First-principles data

Crystal; Space group; Case; Functional; Remark; Highest optical phonon frequency at Γ [1/cm]; measured
CuScAs₂; P4/nmm; -; PBEsol; without LO-TO splitting; 237; -
Ta2VNbC2; P3m1; -; PBEsol; without LO-TO splitting; 676; -
wurtzite BeS; P6₃mc; -; PBEsol; without LO-TO splitting; 610; -
ZrPtGe; F-43m; -; PET-OMAD-S (machine-learned potential); without LO-TO splitting; 211; -
ZrSiC₂; R3m; -; PET-OMat-S (machine-learned potential); without LO-TO splitting; 749; -
cubic InP; F4̄3m; uniaxially strained by -1% along [111]; LDA; without LO-TO splitting; 313; InP (F-43m): highest zone-centre phonon 304 cm⁻¹ (at room temperature, by Raman scattering, on a single crystal)
AlB2-type TaB₂; P6/mmm; -; PET-OMAD-S (machine-learned potential); without LO-TO splitting; 777; -
Rh₂CaGe₂; I4/mmm; -; PBEsol; without LO-TO splitting; 271; -